| Compound | Space group | System | Theory | Remark | Atomic volume [Å3/atom] | expt. |
|---|---|---|---|---|---|---|
| LuFeGe2 | Cmcm | -4.5% biaxial strain in the (001) plane | r²SCAN+rVV10 | - | 16.5 | - |
| Ga3AlS4Br4 | Cm | - | rVV10 | - | 25.8 | - |
| Ir3CuZn4 | Cmmm | - | r²SCAN | - | 13.4 | - |
| RhC6N6H3 | P-31m | -2.4% isotropic strain within the (0001) plane | r²SCAN | - | 13.3 | - |
| dipotassium peroxide (KO) | Cmce | +1.5% uniaxial deformation along [100] | HSE | - | 19.3 | unstrained KO (Cmce): volume = 19.10 Å³/atom (diffraction) |
| silver copper selenide (AgCuSe) | P63/mmc | - | r²SCAN | - | 18.1 | AgCuSe (Pmmn): volume = 17.57 Å³/atom (diffraction) |
| B6As5Sb | Pm | -2% biaxial strain in the (100) plane | PET-OMat-S (machine-learned potential) | - | 14.2 | - |
| CuYSTe | P21/c | - | PET-OMat-S (machine-learned potential) | - | 22.0 | - |
| NiPt2Co3Fe2 | I-4m2 | - | PET-OMat-S (machine-learned potential) | - | 12.4 | - |
| PbAlAg2La | P4/mmm | - | GGA-PBEsol | - | 23.1 | - |
| Sr2ZrTiO6 | P21/c | - | GGA-PBEsol | - | 12.7 | - |
| CuK2C2O6 | Fdd2 | at a pressure of 6 GPa | CHGNet 0.3.0 (machine-learned potential) | - | 12.3 | CuK2C2O6 (Fdd2) at ambient pressure: volume = 14.11 Å³/atom (diffraction) |
| matlockite-type BaFBr | P4/nmm | - | PET-OMAD-S+D3(BJ) (machine-learned potential) | - | 23.8 | volume = 25.20 Å³/atom (diffraction) |
| MoIn6O12 | R-3 | - | PET-OMat-S (machine-learned potential) | - | 12.8 | - |
| SnCdCs2TeSe3 | Cmm2 | - | r²SCAN | - | 35.8 | - |
| GaB3N4 | Imm2 | - | GFN1-xTB (tight binding) | doubtful: it relaxed to a cell whose proportions differ from the given one's by over 8% | 11.7 | - |
| Y4SnS7 | P-3m1 | - | optPBE-vdW | - | 26.0 | - |
| In3PdIrHf3 | P-6 | -1% isotropic strain within the (11-20) plane | PET-OMat-S (machine-learned potential) | - | 20.1 | - |
| Al2Ti2HfN5 | R-3m | - | BEEF-vdW | - | 9.7 | - |
| AlGa2N2As | Imm2 | - | GGA-PBEsol | - | 14.4 | - |
| Ga2ZnAu | Cmcm | - | GGA-PBEsol | - | 17.1 | - |
| Ta2WNbTe8 | Pmm2 | - | r²SCAN+rVV10 | - | 27.1 | - |
| Nb2PtS6 | C2/m | -2.4% isotropic strain within the (001) plane | r²SCAN+D3(BJ) | - | 18.4 | - |
| Co2Sn3 | C2/m | - | PET-OMat-S (machine-learned potential) | - | 19.5 | - |
| Ti2WZr2C5 | R3m | -1% uniaxial deformation along [0001] | GGA-PBEsol | - | 11.0 | - |
| Ga2Al2BP5 | R3m | - | GFN1-xTB (tight binding) | - | 20.0 | - |
| Ge3Si2C | Cm | at a pressure of 3 GPa | GGA-PBEsol | - | 17.1 | - |
| GaCu2PdSc4 | R-3m | +0.5% isotropic strain within the (11-20) plane | r²SCAN | - | 17.8 | - |
| SnIrTe4 | C2/m | P2/m chemical order, 0% hetero-pairs | GGA-PBEsol | - | 26.8 | - |
| VRh8 | I4/mmm | at 6 GPa | GFN1-xTB (tight binding) | - | 13.0 | - |
| RhIr3Nd2Ge4 | P-4m2 | at a pressure of 5 GPa | GGA-PBEsol | - | 17.5 | - |
| Ga5P3As2 | C2 | -2% isotropic strain within the (010) plane | CHGNet 0.3.0 (machine-learned potential) | - | 21.6 | - |